Formula, Symmetry, Method, Volume [Å³/atom], measured
GaAlO3, R32, DFT-r2SCAN, 9, -
Li2MoO4, I-42d, DFT-r2SCAN, 12, "Li2MoO4 (R-3): volume 13.49 Å³/atom (150 K, diffraction)"
La₂ZrV₂N₆, "I4/mmm, tetragonal", DFT-r2SCAN, 13, -
KGd₃O₄Br₂, "P4/mmm, tetragonal", r²SCAN+rVV10, 20, -
PbFCl-type ZrOS, -, r²SCAN+rVV10, 14, ZrOS (P213): volume 15.40 Å³/atom (diffraction)
K₂NaZn₄InF₁₂, "Imm2, orthorhombic", r²SCAN+rVV10, 13, -
Y2ScN3, P-3m1, DFT-r2SCAN, 14, -
rock-salt ScSb, "Fm3̄m, cubic", DFT-r2SCAN, 25, volume 25.14 Å³/atom (diffraction)
scheelite SrWO4, I41/a, DFT-HSE06, 15, -
Zr15Co13Bi15, I-4m2, DFT-r2SCAN, 20, -
OsAs2Se, Pnnm, DFT-r2SCAN, 19, -
PdZr₈SbAs₃Te₈, "R3̄m, rhombohedral", DFT-r2SCAN, 26, -
Mn8SnC4, I4/m, DFT-r2SCAN, 11, -
LiSr₁₅(O₂)₁₆, "P1, triclinic", r²SCAN0, 14, -
ZnScGaO₄, "P2/m, monoclinic", DFT-r2SCAN, 11, -
Ti₆NbV₇S₂₆, "P3̄, trigonal", DFT-r2SCAN, 19, -
YAl₂, "Fd3̄m, cubic", DFT-r2SCAN, 20, -
Ag8CuMg15Ga7SnS32, P1, HSEsol, 22, -
AcBN₂, "R3̄c, rhombohedral", r²SCAN+rVV10, 14, -
CaB2C2, I4/mcm, r²SCAN+rVV10, 10, -
CuPdSi2O6, Pmna, r²SCAN+U+rVV10, 12, -
Zn(HF)F2·H2O, Cmc21, HSE06+D3, 10, -
TcAlGe, "Cmcm, orthorhombic", DFT-r2SCAN, 14, -
TaS, "I4₁md, tetragonal", r²SCAN+rVV10, 15, -
Sc₃Rh₂Au₂, "I4/mmm, tetragonal", DFT-r2SCAN, 17, -
GeO₂, "Pbca, orthorhombic", DFT-r2SCAN, 10, GeO2 (P42/mnm): volume 9.21 Å³/atom (diffraction)
HgZn₆O₇, "R3, rhombohedral", HSEsol, 12, -
Nb₂PtSe₆, "P3̄m1, trigonal", DFT-r2SCAN, 24, -
B2 IrAl, "Pm3̄m, cubic", DFT-r2SCAN, 13, -
Ti₂₄O₄₇(O₂), "Amm2, orthorhombic", DFT-r2SCAN, 10, -
CdZn₂Sn₃N₆, "I4̄2d, tetragonal", r²SCAN+rVV10, 14, -
Cd₂ZnBeSe₄, "I4̄, tetragonal", DFT-r2SCAN, 24, -